Compound & Symmetry & Case & Theory & Remark & Result & lab value \\
\hline
rhombohedral Ge1 S3 Se3 Sn2 & R3, #146 & - & r2SCAN+rVV10 & - & calculated direct gap Eg,dir 1.153 eV & - \\
orthorhombic N2 O1 & Pnma, #62 & strained +2.25% in shear between [001] and [100] & DD-r2SCANH & - & calculated direct gap Eg,dir 11.01 eV & - \\
rhombohedral Al1 La1 O6 Sc1 Y1 & R3, #146 & biaxially strained by +1.6% in the (0001) plane & LDA & - & calculated direct gap Eg,dir 4.154 eV & - \\
tetragonal O1 Sb2 Yb4 & I4/mmm, #139 & - & PBE0 & 4f levels left out & calculated direct gap Eg,dir 2.138 eV; median optical transition energy 5.107 eV & - \\
monoclinic C2H12B2N2 & P21/c, #14 & - & r2SCAN+D3(BJ) & - & calculated direct gap Eg,dir 6.805 eV & - \\
monoclinic SrAl2O4 & - & - & r²SCAN & - & calculated direct gap Eg,dir 4.996 eV & optical gap 6.5 eV (onset of fundamental absorption in VUV spectra) \\
cubic Be1 S4 Zn3 & P-43m, #215 & - & HSEsol & - & calculated direct gap Eg,dir 3.976 eV; hole conductivity effective mass (directional harmonic mean) 0.454 m0 & - \\
monoclinic Ge1 P6 Si2 Zn3 & C2, #5 & - & r2SCANh & - & calculated direct gap Eg,dir 1.482 eV & - \\
MoPt2Se5Te & Cm & +1.5% uniaxial strain along [010], other dimensions held & PBE0 & - & calculated direct gap Eg,dir 1.045 eV & - \\
monoclinic C6H3I3 & C2/c, #15 & - & LDA & - & calculated direct gap Eg,dir 2.557 eV & - \\
coronene (C24H12) & - & P = 2 GPa & rVV10 & - & calculated direct gap Eg,dir 2.303 eV & C24H12 (P21/c): optical gap 2.8 eV (film, 100 nm, electron energy-loss spectroscopy) \\
ZrSnPtS6 & P3m1 & +1% biaxial strain in the (0001) plane & ωB97X & - & calculated direct gap Eg,dir 6.463 eV & - \\